stannite-type Cu2CoGeS4: calculated and measured properties

### Volume
| source | value | notes |
|---|---|---|
| DFT-PBE | 18.4 Å³/atom | calculated |
| DFT-r2SCAN | 18.14 Å³/atom | calculated |
| HSEsol | 17.99 Å³/atom | calculated |
| experiment | 18.35 Å³/atom | diffraction |

### Density
| source | value | notes |
|---|---|---|
| HSEsol | 4.46 g/cm³ | calculated |
| DFT-PBE | 4.36 g/cm³ | calculated |
| DFT-r2SCAN | 4.43 g/cm³ | calculated |
| experiment | 4.36 g/cm³ | tetragonal, from X-ray lattice parameters |
| experiment | 4.37 g/cm³ | tetragonal, X-ray density |